crystal & space group & system & theory & remark & result & experiment \\
\hline
In$_{7}$NAs$_{6}$ & R3m & (0001)-plane biaxial strain: +1.6%, cell clamped out of plane & r2SCAN & - & energy relative to the unstrained cell 5.581 meV/atom; mean in-plane stress, positive in tension 2.141 GPa & - \\
CuCoP & F$\bar{4}$3m & - & PET-OMat-S (machine-learned potential) & without LO-TO splitting & highest zone-center phonon frequency 343 cm-1 & - \\
KRhF6 & R-3 & +2% biaxial strain in the (10-10) plane & PBEsol & - & density of states within about 0.2 eV of the Fermi level 0.842 states/eV per atom; spin polarisation near the Fermi level -99.98 %; largest spin moment on one atom 1.164 μB; energy relative to the unstrained cell 0.159 meV/atom; mean in-plane stress, positive in tension 0.614 GPa & - \\
carbon ditelluride & P4$_{2}$/mnm & - & B3PW91 & - & theoretical smallest direct gap 2.866 eV & - \\
nickel(II) oxalate & P2$_{1}$/c & - & r²SCANh & - & theoretical smallest direct gap 3.929 eV; largest spin moment on one atom 1.738 μB & - \\
MgRaPH & P3m1 & - & PET-MAD-S 1.6 (machine-learned potential) & - & shear modulus (Hill average) 18.65 GPa; Young's modulus (Hill average) 48.80 GPa; elastic constant C11 79.13 GPa; elastic constant C12 37.27 GPa; elastic constant C13 30.27 GPa; elastic constant C33 46.33 GPa & - \\
Ca$_{2}$GeAs$_{2}$ & Cmc2$_{1}$ & - & AK13 & - & theoretical smallest direct gap 1.051 eV & - \\
Hg$_{3}$Zn$_{2}$S$_{2}$Te$_{3}$ & Cm & - & HSE06 & - & theoretical band gap 0.27 eV & - \\
CoZr$_{2}$Ge & P2$_{1}$/m & biaxial ε$_{∥}$ = +1%, (010) plane & vdW-DF-C09 & - & density of states within about 0.2 eV of the Fermi level 0.968 states/eV per atom & - \\
In$_{2}$Pt$_{2}$Mg$_{3}$ & R$\bar{3}$m & - & PBEsol & without LO-TO splitting & highest zone-center phonon frequency 303 cm-1 & - \\
4H-elemental silicon & - & - & PBEsol & - & volume 20.0 Å³/atom & Si (Fd-3m): volume = 20.02 Å³/atom (diffraction) \\
InGaAlSb3 & Cm & -3% uniaxial strain along [001] & r2SCAN & - & lowest optical phonon at the zone centre (negative if imaginary) 50.08 cm⁻¹ & - \\
Ga$_{3}$Nb$_{5}$C & P6$_{3}$/mcm & - & SevenNet-0 (machine-learned potential) & - & shear modulus (Hill average) 59.45 GPa; Young's modulus (Hill average) 161.0 GPa; elastic constant C11 275.5 GPa; elastic constant C12 146.9 GPa; elastic constant C13 139.3 GPa; elastic constant C33 252.4 GPa & - \\
InGaAl2N4 & C2/m & - & SevenNet-0 (machine-learned potential) & - & formation energy -0.50 eV/atom & - \\
purple plague (AuAl2) & Fm-3m & +1% uniaxial strain along [110] & LDA & - & density of states within about 0.2 eV of the Fermi level 0.294 states/eV per atom; mean Fermi velocity 11.31 10⁵ m/s & - \\
CrInO4 & P-3m1 & on the lattice of MoInO4 & DD-r²SCANH & - & theoretical band gap 4.80 eV & - \\
SnAuCu & I4/mmm & under uniaxial strain of +3.6% in the [100] direction, other dimensions fixed & HSE06 & - & density of states within about 0.2 eV of the Fermi level 0.256 states/eV per atom; energy relative to the unstrained cell 9.722 meV/atom; uniaxial stress, positive in tension 4.407 GPa & - \\
SnIr & Pm$\bar{3}$m & - & r2SCAN & - & density 14.85 g/cm³; mean distance to the nearest neighbour 2.827 Å; lattice constant a 3.264 Å; shortest distance from Ir to another atom 2.827 Å & - \\
VZr$_{2}$Hf$_{3}$N$_{6}$ & P3m1 & biaxial ε$_{∥}$ = -1%, (0001) plane & r²SCAN+D3(BJ) & - & density of states within about 0.4 eV of the Fermi level 0.378 states/eV per atom; energy relative to the unstrained cell 4.060 meV/atom; mean in-plane stress, positive in tension -6.111 GPa & - \\
Nb$_{3}$Bi$_{4}$LiO$_{14}$ & C2/c & +1.5% shear deformation between [001] and [010] & PBEsol & - & mean electron effective mass 1.23 m_e & - \\
Zn$_{2}$Rh$_{3}$As & P$\bar{3}$m1 & - & r²SCAN-L & - & formation energy -0.39 eV/atom & - \\
SnCd$_{4}$STe$_{4}$ & R$\bar{3}$m & using the Pb$_{4}$SnSTe$_{4}$ cell parameters & r²SCAN-L & - & density of states within about 0.2 eV of the Fermi level 0.175 states/eV per atom & - \\
Cr$_{2}$MnSiSe$_{6}$ & R3 & - & r2SCAN & - & largest spin moment on one atom 4.402 μB & - \\
HgFeLa$_{2}$O$_{6}$ & R$\bar{3}$ & - & PET-OMat-S (machine-learned potential) & - & bulk modulus 100 GPa & - \\
Ag$_{4}$Pd$_{2}$Ti & C2/m & -1% axial strain in the [010] direction & r2SCAN & - & longest distance from Pd to its first shell of neighbours 3.164 Å & - \\
Sn$_{6}$CoMn$_{5}$ & Immm & - & PBEsol & - & theoretical band gap 0.00 eV & - \\
AgLi$_{2}$NaI$_{4}$ & Ama2 & - & PBEsol & - & hole mass (harmonic mean over directions) 0.758 m_e; shear modulus (Hill average) 3.44 GPa; Young's modulus (Hill average) 9.67 GPa; highest zone-centre vibration of the computed cell 311.1 cm⁻¹; energy relative to the I-42m order -0.885 meV/atom; Poisson's ratio (Hill average) 0.405 & - \\
W$_{2}$MoC & Cmcm & - & r2SCAN & - & formation energy 0.16 eV/atom & - \\
Al$_{2}$Cd$_{2}$SiGeO$_{8}$F$_{2}$ & C2 & - & HSE06 & - & theoretical smallest direct gap 4.451 eV; shear modulus (Hill average) 63.23 GPa; Young's modulus (Hill average) 164.3 GPa; Poisson's ratio (Hill average) 0.299; longitudinal speed of sound in a polycrystal 6.542 km/s; transverse speed of sound in a polycrystal 3.502 km/s & - \\
lanthanum orthoferrite & R$\bar{3}$c & - & LDA & - & net magnetic moment 0.55 μB/atom & LaFeO3 (orthorhombic perovskite, Pnma): saturation moment per atom = 0.0088 μB (single crystal, in a saturating field, weak ferromagnetic moment of canted antiferromagnet, bulk) \\
PbAuPdZr & F$\bar{4}$3m & - & r2SCAN & doubtful: the cell is unstable against strain in DFT & elastic constant C11 113.4 GPa; elastic constant C12 130.1 GPa; elastic constant C44 39.92 GPa & - \\
AuMgBaSi$_{2}$ & I$\bar{4}$m2 & - & HSE06 & - & volume 21.8 Å³/atom & - \\